Calculated properties

Task: estimate the DFT-r2SCAN result for GaAlF₄ [Cc, no. 9].
Answer: calculated density 3.63 g/cc, energy relative to competing phases 105 meV/atom and atomisation energy per atom 4.76 eV atom⁻¹

Q: What does DFT-r2SCAN give for CaZnSn3O8 [P63mc]?
A: The mean atomic volume is 13.3 Å³ per atom.

Q: What does r²SCANh give for SrBi₂Nb₈O₈F₃₂ [P2, no. 3]?
A: The calculated band gap with SOC is 5.14 eV, the calculated density is 3.89 g/cc and the energy relative to competing phases is 40 meV/atom.

Q: What does DFT-r2SCAN give for Hf₅Mo₉N₅ [P4/mmm, no. 123]?
A: The mean atomic volume is 13.6 Å³ per atom.

Q: What does r²SCAN+U give for NaNi₃O₆ [C2/m, no. 12]?
A: The formation energy is -1.04 eV atom⁻¹.

Q: What does HSE06+D3 give for La₂TiO₅ [Pnma, no. 62]?
A: The mean atomic volume is 15.0 Å³ per atom.
In experiments on it, the volume is 15.46 Å³/atom (293 K, diffraction).

Task: estimate the DFT-r2SCAN result for Sc₇Se₆S [R-3, no. 148] (spin-orbit: if heavy).
Answer: α²F-weighted log-average phonon energy from r2SCAN, including any correction for SOC 17.0 meV, clean-limit London penetration depth 85 nm, intrinsic coherence length ξ0 (r²SCAN, SOC-corrected where applicable) 979 nm and λ × mean-squared phonon energy from r2SCAN (SOC correction included, if any) 157 meV²

Q: What does r²SCAN+rVV10 give for Ca₂AgBi [Fm-3m, no. 225]?
A: The formation energy is -0.68 eV atom⁻¹.